{"formula": "CsO3Cl", "sg": "R3m", "observed": "a = 6.424, c = 8.254 Å (298 K, X-ray diffraction), density 3.568 g/cm³", "xc": "DFT (r2SCAN)", "a [Å]": 6.415, "cell parameter along the c axis [Å]": 8.173, "density ρ [g cm⁻³]": 3.700, "average nearest-neighbor distance ⟨dNN⟩ [Å]": 1.837, "shortest interatomic distance [Å]": 1.493}
{"formula": "PdSi7O16", "sg": "P1", "case": "far pair", "xc": "r2SCAN+D3(BJ)-ATM", "net spin magnetic moment per cell [μ_B]": 4, "highest spin magnetic moment among all atomic sites [μ_B]": 0.775}
{"formula": "TaRuFeAl", "sg": "F-43m", "case": "(110) surface, 4.2 Å film", "xc": "hybrid DFT (HSE06)", "remark": "doubtful", "electron work function [eV]": 4.6}
{"formula": "cristobalite-type germanium dioxide (100)", "sg": "P41212", "case": "12.5 Å film", "xc": "DFT (r2SCAN)", "ionisation energy [eV]": 8.5}
{"formula": "Zr6Ga2Al", "case": "(10-10) film, about 13 Å thick (on the ordered crystal's own axes), with Si for the outermost Ga", "xc": "hybrid DFT (HSE06)", "density of states N(E) averaged over approximately EF ± 0.2 eV [states/eV per atom]": 0.934}
{"formula": "Ni3Ti2", "sg": "C2/m", "xc": "TM", "density of states N(E) averaged over approximately EF ± 0.4 eV [states/eV per atom]": 0.865}
{"formula": "Ca3Al2Si2", "sg": "C2/m", "case": "Zn substituting for Al, 1 in 10", "xc": "DFT (PBEsol)", "ΔE_sub [eV]": 0.0}
{"formula": "InZrSc", "case": "film, in (100) orientation,, about 8 Å thick, with Pb for the outermost In", "xc": "hybrid DFT (HSE06)", "remark": "doubtful", "density of states N(E) averaged over approximately EF ± 0.2 eV [states/eV per atom]": 0.737}